When SiSe2 (Ibam) is measured, the volume is 28.28 Å³/atom (diffraction). With HSE06+D3, we obtain for SiSe2 [P42/nmc] a volume per atom of 23 Å^3/atom.